Calculated properties

Experimentally, CaO (Fm-3m) has a volume of 13.92 Å³/atom (300 K, diffraction). rigid-ion Morse (force field) predicts that CaO (space group Pm-3m) has an average volume per atom of 12.0 A^3/atom.

DFT-r2SCAN predicts that orthorhombic magnesium ditelluride (MgTe<sub>2</sub>) (space group Pnnm, no. 58) has a calculated VBM–CBM gap of 1.02 eV.

DFT-PBEsol gives cubic MgAuCuSn (space group F-43m, no. 216) (lattice parameters set to MgNiCuSn values) a near-Fermi-level density of states (DOS, window half-width ≈ 0.2 eV) of 0.235 states/eV per atom, an average band velocity magnitude at E<sub>F</sub> of 10.18 10⁵ m/s, an isotropically averaged Drude plasma energy of 6.763 eV and a (ρλ)_avg over directions of 12.26 10⁻¹⁶ Ω m².

In the lab, unstrained WS2 (2H, P63/mmc) shows a band gap of 1.3 eV (bulk). DD-r²SCANH predicts that 2H-WS2 (space group P63/mmc) (-2% biaxial strain in the (0001) plane) has a calculated VBM–CBM gap of 1.58 eV.

DFT-PBEsol gives monoclinic Na<sub>2</sub>Ga<sub>2</sub>SeTe<sub>3</sub> (space group C2, no. 5) an average volume per atom of 31.1 A^3/atom.

DFT-r2SCAN predicts that monoclinic YScIn<sub>2</sub>N<sub>4</sub> (space group C2/m, no. 12) (under biaxial strain of +1.2% in the (001) plane) has a static dielectric constant ε<sub>0</sub> of 55.1.

optB86b-vdW predicts that orthorhombic Y<sub>2</sub>AlN<sub>3</sub> (space group Immm, no. 71) has an average volume per atom of 12.7 A^3/atom.

PBEsol+DMFT predicts that trigonal Mn<sub>2</sub>Co (space group P-3m1, no. 164) has a largest paramagnetic-state d-shell local moment at long times of 2.770 μB and a maximum short-time (τ = 0) d-shell moment of 3.150 μB.

DFT-PBEsol predicts that Be2Al2Si2P5N (space group P1) has a calculated VBM–CBM gap of 0.86 eV.

rVV10 predicts that monoclinic Pb<sub>2</sub>PtS<sub>6</sub> (space group C2/m, no. 12) (remark: without LO-TO splitting) has a highest Γ-point phonon frequency of 302 cm-1.

DFT-r2SCAN gives orthorhombic La<sub>2</sub>PtSi<sub>2</sub>Ge (space group Pmm2, no. 25) a unit-cell edge length a of 4.377 Å, a b-axis length of 4.264 Å, a lattice constant c of 7.219 Å, a ρ<sub>calc</sub> of 7.415 g/cm^3, a mean NN distance of 2.674 Å and a mean interatomic distance between germanium and its 3 nearest neighbouring atoms of 2.480 Å.

DFT-r2SCAN gives BaPdTe (space group I41md) a ρ<sub>calc</sub> of 6.947 g/cm^3, a mean NN distance of 2.987 Å, a unit-cell edge length a of 4.660 Å, a lattice constant c of 16.35 Å and a mean Ba-site bond distance (CN = 12) of 3.572 Å.